SnIn2ZnP4 (I-42m, No. 121), start: r²SCAN | GW (G0W0 from r2SCAN) | calculated Eg 1.47 eV
Pb16Zn4Ti3GeNb8O48 (Cm, No. 8) | G0W0 with spin-orbit coupling | calculated Eg 3.30 eV
VCa6O8 (Fm-3m, No. 225) | DFT-HSE06 | calculated Eg 3.03 eV
CuScTe2 (C2/m) | DFT-HSE06 | calculated Eg 0.73 eV
LuPrO3 perovskite | DFT-HSE06 (remark: 4f levels left out) | calculated Eg 6.17 eV
Cu9Mg2La (P63/mmc, No. 194) | DFT-r2SCAN | calculated Eg 0.00 eV
GeSeS (P21/c, No. 14) | DFT-HSE06 | calculated Eg 2.69 eV
CrBe15S16 (R3m, No. 160) | DFT-HSE06 | calculated Eg 1.94 eV
Ba2Mg2P2O11Se (P21/c, No. 14) | DFT-HSE06 | calculated Eg 6.34 eV
MgLi2GeO4 (Pc, No. 7) | DFT-HSE06 | calculated Eg 5.87 eV [measured: MgLi2GeO4 (orthorhombic Pmn2_1, Pmn21): band gap = 5.47 eV (powder, 300 K, diffuse reflectance spectroscopy)]
MoPa3Li12Se16 (P1, No. 1) | DFT-r2SCAN | calculated Eg 0.57 eV
V2O5 (Pnma, No. 62) | DFT-HSE06 | calculated Eg 3.60 eV [measured: V2O5 (Pmmn): band gap = 2.2 eV]
WBaTeO5F2 (P21/c, No. 14) | DD-r2SCANH with spin-orbit coupling | calculated Eg 5.48 eV
sodalite-type Al6Ca4O13 | DFT-HSE06 | calculated Eg 5.60 eV
rhombohedral AlF3 | DFT-HSE06 | calculated Eg 10.71 eV [measured: band gap = 11.0 eV (approximate value)]
Ti12Hf3Ba16SiO48 (I4mm, No. 107) | HSEsol | calculated Eg 3.45 eV
Cu3PSe2S2 (Pmn21, No. 31) | DD-r2SCANH with spin-orbit coupling | calculated Eg 1.42 eV
Pb6SiO8 (F-43m) | DFT-HSE06 | calculated Eg 3.12 eV
Sn2CaO5 (Cmcm, No. 63) | DFT-r2SCAN | calculated Eg 2.27 eV
Bi16Al31CuSb16 (C2, No. 5) | r2SCAN+rVV10 | calculated Eg 0.00 eV
CaScGaO4 (R3m) | DFT-HSE06 | calculated Eg 4.71 eV
Nb2ZrSiC (Cmcm, No. 63) | DFT-r2SCAN | calculated Eg 0.00 eV
Ba3ZnO4 (R-3c) | DFT-HSE06 | calculated Eg 3.46 eV
β-Cs3Sb2Cl9 | DFT-HSE06 | calculated Eg 2.93 eV [measured: optical gap = 2.86 eV (orthorhombic beta phase, UV-vis absorption)]
V4CaO9 (P4/n, No. 85) | DFT-HSE06 | calculated Eg 3.98 eV
monoclinic Cu2SiS3 | an optimally tuned hybrid with spin-orbit coupling | calculated Eg 2.64 eV [measured: band gap = 2.56 eV (powder)]
Mo4Sm2BaO16 (C2/c, No. 15) | DFT-HSE06 (remark: 4f levels left out) | calculated Eg 4.81 eV
CdLiRbO2 (C2/m, No. 12) | DFT-HSE06 | calculated Eg 2.86 eV
Zn2AgBO4 (I-42m, No. 121) | DD-RSH-CAM with spin-orbit coupling | calculated Eg 3.33 eV
CoMn8Sr8Na7H48 (P1, No. 1) | DFT-r2SCAN | calculated Eg 0.65 eV
Sr5Ge2N6 (C2/c) | DFT-HSE06 | calculated Eg 2.54 eV
InHg3I4 (Cmcm, No. 63) | r2SCAN+rVV10 | calculated Eg 0.00 eV